DFT results

formula, symmetry, case, method, result, measured
LuVO3 perovskite, -, -, r2SCAN meta-GGA, net magnetic moment μ 0.4 μ_B/atom, -
Hg2Nb2O7, Fd-3m, -, HSE06 hybrid DFT, high-frequency relative permittivity 5.99; wavenumber of the lowest optical phonon at the Γ point -130 cm^-1; max. Gamma-point phonon frequency (incl. LO/TO splitting) 892 cm^-1, -
Sr2Nb5O9, P4/mmm, (1 0 0)-oriented surface, r2SCAN meta-GGA, surface energy γ 1.3 J/m², -
rhombohedral Sb2Se3, R-3m, -, r²SCAN+rVV10, E_f -0.3 eV atom⁻¹, "Sb2Se3 (Pnma): formation enthalpy = -127.7 kJ/mol, or -0.2647 eV/atom (298 K)"
Cd4GeSe6, Cc, -, r²SCAN+rVV10, volume 26 Å^3/atom, "volume = 26.27 Å³/atom (293 K, diffraction)"
Ta4GeB, P4/mcc, (102) surface, r2SCAN meta-GGA, surface energy γ 2.7 J/m², -
SiAs2, Pnma, -, r²SCAN+D4, modulus of rigidity (G) 20 GPa; tensile modulus 48 GPa, -
Hf3SiC, Cmcm, -, "the bands' velocities (r²SCAN, with PBEsol's spin-orbit correction)", r2SCAN plasma frequency 4.00 eV, -
Bi2SeS2, R-3m, -, HSE06+D3, theoretical Eg (direct) 1.23 eV; theoretical band gap in the presence of spin-orbit coupling 0.46 eV; volumetric mass density 7.23 g/cm³; signed distance to the hull of all other phases (positive above) 52 meV per atom, -
Ba3Ag4Au4, Immm, -, r2SCAN meta-GGA, volume 27 Å^3/atom, -
AgTaWO6, Pna21, temperature: 300, r2SCAN meta-GGA, "c-axis phonon thermal conductivity κph at T = 300 K (Boltzmann transport equation, r²SCAN meta-GGA) 1.50 W m⁻¹ K⁻¹", -
LaMg6Sn2, P4/mmm, -, r2SCAN meta-GGA, volume 25 Å^3/atom, -
Hf3Zr2Si4, P41212, -, r2SCAN meta-GGA, bulk modulus B0 149 GPa, -
TiV2C, Cmmm, -, r2SCAN meta-GGA, hyperbolic bandwidth 0.00 eV; chroma √(a*² + b*²) 6; CIE 1976 lightness (L*) 79.3; color coordinate a* -2; CIE b* 5; lowest principal plasma energy 2.98 eV, -
Bi4As2Se3, P-3m1, -, evGW0 from r²SCAN, minimum direct band gap (evGW0) 0.81 eV, -
SrLaMgTaO6, P21, -, HSE06 hybrid DFT, E_f -3.2 eV atom⁻¹, -
CaCu2Ga3, P6/mmm, -, r2SCAN meta-GGA, modulus of rigidity (G) 57 GPa; tensile modulus 140 GPa, -
ScNbP, Pnma, -, r2SCAN meta-GGA, volumetric mass density 5.47 g/cm³; signed distance to the hull of all other phases (positive above) -33 meV per atom; atomisation energy per atom 5.78 eV atom⁻¹; D(EF) 0.42 per eV per atom, -
Zr3Ga5, Cmcm, -, revTPSS, net magnetic moment μ 0.0 μ_B/atom, -
AgMg2GaS4, Pmn21, "temperature: 600, bands: hse06, carriers: holes, doping: 19", perturbation theory (r²SCAN), AMSET input high-frequency relative permittivity 4.7, -
BaReN3, C2/c, -, G₀W₀@r²SCAN (with r²SCAN's spin-orbit coupling added), "theoretical direct bandgap Eg,dir (G0W0 with SOC) 3.14 eV; theoretical minimum direct gap minus fundamental gap from G0W0 with spin-orbit coupling 0.13 eV", -
TlPb3Se4, Cmmm, -, r²SCAN+rVV10, bulk modulus B0 51 GPa, -
TiSn2O4, P42/mbc, -, "r²SCAN with the gap of HSE06, with independent particles", maximum principal long-wavelength index of refraction 2.47; single-oscillator energy E0 5.2 eV, -
YAgS2, R3m, -, HSE06+D3, theoretical Eg (direct) 3.42 eV; theoretical band gap in the presence of spin-orbit coupling 2.51 eV; volumetric mass density 4.77 g/cm³; signed distance to the hull of all other phases (positive above) 58 meV per atom, -